compound, symmetry, system, functional, remark, result, experiment
IrPdPt2Si4, #6, -, PET-OMat-S (machine-learned potential), without LO-TO splitting, top optical phonon 415 cm-1, -
Ni2FeO4, #227, biaxially strained by +1.5% in the (001) plane, PBE, doubtful, volume 9.6 Å³/atom, -
VZrSr2O6, #123, biaxially strained by +4.5% in the (001) plane, LAK, -, net moment 0.10 μB/atom, -
Cd3SeTe2, Imm2, -0.75% biaxial strain in the (010) plane, r2SCAN, -, mean electron mass 0.09 m_e, -
Pd3PtSiGe3, #6, "(001)-plane biaxial strain: +2%, cell clamped out of plane", PBE, -, "density of states within about 0.2 eV of the Fermi level 0.277 states/eV per atom; energy relative to the unstrained cell 11.18 meV/atom; mean in-plane stress, positive in tension 5.202 GPa", -
LiSbS2, C2/c, -, PBEsol, -, lattice constant a 7.597 Å; lattice constant b 7.607 Å; lattice constant c 6.652 Å; density 4.056 g/cm³; β of the conventional cell 124.8 °, "a = 8.021, b = 7.924, c = 6.699 Å (293 K, powder X-ray diffraction, on the paper's own axes)"
VNa3As2Cl2, #42, 0.5 GPa, SCAN, -, hole mass (harmonic mean over directions) 0.499 m_e, -
KLuTe2, #140, -, SevenNet-0 (machine-learned potential), -, bulk modulus 14 GPa, -
MnGeO3 ilmenite, -, "(0001)-plane biaxial strain: +2.4%, cell clamped out of plane", PET-OMat-S (machine-learned potential), -, "energy relative to the unstrained cell 16.15 meV/atom; mean in-plane stress, positive in tension 9.335 GPa", -
ZnAl6SnN8, Pm, -3% uniaxial strain along [010], SevenNet-l3i5 (machine-learned potential), -, volume 11.2 Å³/atom, -
WZ InAs, -, -, PBE, -, volume 29.6 Å³/atom, InAs (F-43m): volume = 27.79 Å³/atom (diffraction)
H2HgSnO4, Pmc21, -, SCAN, doubtful: it includes the strain energy of another functional's geometry, energy of formation -1.15 eV/atom, -